Calculated properties

formula	space group	experiment	theory	remark	top optical phonon [cm⁻¹]
Rb2TeCl2Br4	I4/m	-	PBEsol	without LO-TO splitting	256
Sn4PtS8Se2	Cm	-	PET-MAD-S 1.6+D3(BJ) (machine-learned potential)	without LO-TO splitting	332
NbMo8	I4/mmm	-	PET-OMAD-S (machine-learned potential)	without LO-TO splitting	256
NiAu5	C2/m	-	EAM (force field)	doubtful: it relaxed to a cell whose proportions differ from the given one's by over 8%; without LO-TO splitting	168
MnPdGa2	P4/mmm	-	PET-OMat-S (machine-learned potential)	without LO-TO splitting	229
Zr8Si	I4/mmm	-	PBEsol	without LO-TO splitting	264
HfTaN	P4/nmm	-	PBEsol	without LO-TO splitting	574
HfAu5Zn4	P4/mmm	-	PBEsol	without LO-TO splitting	162
Zr4TiZn	Cmmm	-	MACE-MPA-0 (machine-learned potential)	without LO-TO splitting	151
magnesium orthogermanate	Fddd	Mg2GeO4 (Fd-3m): highest zone-centre phonon = 777 cm⁻¹ (powder, Raman)	PBEsol	without LO-TO splitting	771
PdNi4	I4/mmm	-	PBEsol	without LO-TO splitting	284
Fe2Pd8Al	C2/m	-	MACE-MPA-0 (machine-learned potential)	without LO-TO splitting	224
V11Fe	Immm	-	SevenNet-l3i5 (machine-learned potential)	without LO-TO splitting	236
BiTeSe4	P-1	-	r2SCAN+D3(BJ)	without LO-TO splitting	217
Ba2SrIn	I-4	-	PBEsol	without LO-TO splitting	96
TiNb2B2	P4/mbm	-	PBEsol	without LO-TO splitting	698
Ti2Ni2GeSi	Pmc2_1	-	MACE-MPA-0 (machine-learned potential)	without LO-TO splitting	378
CaMgTaN3	P2_1/m	-	PBEsol	without LO-TO splitting	718
LaIrAuGa2	P4/nmm	-	MACE-MPA-0 (machine-learned potential)	without LO-TO splitting	212
Fe2Al	I41/amd	-	MEAM (force field)	without LO-TO splitting	292
Hf3Zr2CN4	I4/mmm	-	PBEsol	without LO-TO splitting	586
TiV5Mn4	P4/mmm	-	PET-OMat-S (machine-learned potential)	without LO-TO splitting	358
Co3Zn	P4/mmm	-	SOGGA	without LO-TO splitting	285
Zr2MoRh	Fm-3m	-	PBEsol	without LO-TO splitting	210